VCo (Pm-3m) | MS-B86bl | volume 12.1 Å³/atom
Cu<sub>3</sub>V (Pm-3m), on the lattice of VIr3 | PBEsol | net magnetic moment 0.77 μB/atom
Al<sub>2</sub>SSe<sub>2</sub> (C2/m) | LDA (remark: doubtful: it includes the strain energy of another functional's geometry) | energy relative to the Imm2 structure 2.05 meV/atom
fcc Ir (Fm-3m), -1.5% uniaxial strain along [111] | LDA | density of states within about 0.2 eV of the Fermi level 0.899 states/eV per atom | mean Fermi velocity 8.008 10⁵ m/s | Drude plasma energy (mean over directions) 10.84 eV | Drude plasma energy (in the basal plane) 10.87 eV | Drude plasma energy (along c) 10.79 eV | resistivity times mean free path, ρλ (mean over directions) 3.671 10⁻¹⁶ Ω m²; vs measured: Ir (Fm-3m): product of resistivity and mean free path 3.8 10⁻¹⁶ Ω m² (film, 295 K, by Fuchs' model, Fuchs-Sondheimer fit of resistivity against thickness)
Sc<sub>3</sub>Sb (Pm-3n) | OFR2 | calculated band gap 0.00 eV
Sn<sub>2</sub>PtCdO<sub>6</sub> (Cmmm), +0.75% uniaxial strain along [001] | PBEsol | lowest optical phonon at the zone centre (negative if imaginary) 60.80 cm⁻¹
Ir<sub>7</sub>W (Fm-3m) | HSE06 | density of states within about 0.2 eV of the Fermi level 0.485 states/eV per atom | shear modulus (Hill average) 269.6 GPa | Young's modulus (Hill average) 659.3 GPa | elastic constant C11 682.4 GPa | elastic constant C12 253.5 GPa | elastic constant C44 314.2 GPa
Ga<sub>2</sub>In<sub>5</sub>P<sub>3</sub>As<sub>4</sub> (R3m) | PET-OMAD-S (machine-learned potential) (remark: without LO-TO splitting) | highest zone-center phonon frequency 344 cm-1
ZnIrCu<sub>2</sub> (P4/mmm) | HSE06 | volume 12.8 Å³/atom
Zn3In2O6 (R3m), +3% biaxial strain in the (0001) plane, other dimensions held | r²SCAN (remark: without LO-TO splitting) | highest zone-center phonon frequency 620 cm-1
As2Se3 (C2/m), -1.5% uniaxial strain along [010] | PBE0 | calculated band gap 1.64 eV; vs measured: unstrained As2Se3 (amorphous): optical gap 1.8 eV (bulk glass)
rock-salt zirconium monocarbide (Fm-3m), +3% biaxial strain in the (110) plane | PET-OMAD-S (machine-learned potential) | energy relative to the unstrained cell 32.56 meV/atom | mean in-plane stress, positive in tension 12.88 GPa